At the r²SCAN level, Y2GaAl4Si in Amm2 (-0.75% biaxial strain in the (001) plane) shows a lattice constant a of 4.519 angstrom, a b lattice parameter of 6.063 angstrom, a c lattice constant of 11.04 angstrom, a density ρ of 4.212 g/cm^3, a mean nearest-neighbour distance of 2.741 angstrom and a smallest first-neighbour distance of aluminum of 2.597 angstrom. At the r²SCAN level, KAlHfTiO6 in F-43m shows an atomic volume of 12.5 Å³/atom. At the HSE06 level, Cs4CrSe4 in I-42m (keeping the Cs4CrTe4 lattice) shows a calculated VBM–CBM gap of 1.97 eV. At the rev-vdW-DF2 level, VHfTaS6 in R3 shows a net spin moment of 0.21 μ_B/atom. At the r²SCAN+rVV10 level, LiFeI4 in P2/m shows an atomic volume of 32.1 Å³/atom. At the PET-OMat-S (machine-learned potential) level, TaSbO5 in Pmc2_1 (remark: doubtful) shows a bulk elastic modulus of 181 GPa. At the r²SCAN level, Cd3S2Te in Cm (+4.5% biaxial strain in the (001) plane) (remark: doubtful: two programs disagree under PBEsol) shows a total energy per atom referenced to zero strain of 28.76 meV per atom. According to SevenNet-0 (machine-learned potential), MgTaCo4Ga2 in P4/mmm (+1.5% uniaxial strain parallel to [110]) has an atomic volume of 12.8 Å³/atom. According to r²SCAN, Hg2Mg4SeTe5 in P3m1 has an atomic volume of 33.0 Å³/atom. At the r²SCAN+D3(BJ) level, C10H18Br2N4S2Sn in P-1 (+1.2% uniaxial strain parallel to [010]) (remark: doubtful: the cells may differ in a second way, such as a distortion that only some of them made, so their differences needn't come from the stated change) shows a lattice constant a of 6.903 angstrom, a c lattice constant of 8.645 angstrom, a density ρ of 2.147 g/cm^3, a smallest first-neighbour distance of bromine of 2.356 angstrom, a distance from Br to its farthest first-shell neighbor of 2.356 angstrom and a mean strain normal to the load axis of -0.383 %. In experiments on C10H18Br2N4S2Sn (P-1), a = 8.641, b = 7.236, c = 7.337 Å (293 K, X-ray diffraction, on the paper's own axes). At the mBEEF level, ordered Cs1.5Rb0.25K0.25AuP in Cm shows a hole effective mass (harmonic mean over directions) of 1.307 m0. According to PET-OMAD-S (machine-learned potential), Hf5As4 in I4/m has an atomic volume of 21.7 Å³/atom. According to LDA (VWN), Pb3Cl4Br2 in P-3m1 has a calculated VBM–CBM gap of 2.76 eV. According to r²SCAN+rVV10, C24H15F6O8BiS8 in P-1 has an E_form of -0.46 eV per atom. According to LDA+SOC, Ti2CoAl5 in P4/mmm (pressurized to 1.5 GPa) has a net spin moment of 0.04 μ_B/atom. According to MVS, CaCd in Pnma has a DOS near E_F (about ±0.2 eV) of 0.733 states/eV per atom. At the PBEsol level, CoPd3Au2Sn8 in Pm shows a DOS near E_F (about ±0.4 eV) of 0.410 states/eV per atom. At the r²SCAN+rVV10 level, PbHgTe2 in P4/mmm shows a DOS near E_F (about ±0.2 eV) of 0.501 states/eV per atom. According to PET-MAD-S 1.6 (machine-learned potential), ordered Ga0.2Al0.8N in I4/m (-4.5% strain along [100], no Poisson relaxation) has a total energy per atom referenced to zero strain of 28.22 meV per atom and a uniaxial tensile stress (negative in compression) of -25.50 GPa. At the r²SCAN level, YPd6Sb in P4/mmm (+2.4% uniaxial strain along [001]) shows a calculated VBM–CBM gap of 0.00 eV. At the WC level, NbRh in P4/mmm (remark: doubtful: it includes the strain energy of another functional's geometry) shows an E_form of -0.43 eV per atom. At the r²SCAN level, Sr2Cu3O5 in Cmmm (-0.8% uniaxial strain parallel to [100]) shows an atomic volume of 13.1 Å³/atom. According to r²SCAN, L21 Ni2CuSn (-0.75% uniaxial strain parallel to [001]) has a density ρ of 9.585 g/cm^3, a mean nearest-neighbour distance of 2.564 angstrom, a smallest first-neighbour distance of copper of 2.564 angstrom, a distance from Cu to its farthest first-shell neighbor of 2.564 angstrom and a mean strain normal to the load axis of 0.366 %. At the BEEF-vdW level, GdCoPbSi2 in Aem2 (pressurized to 10 GPa) shows a net spin moment of 1.37 μ_B/atom.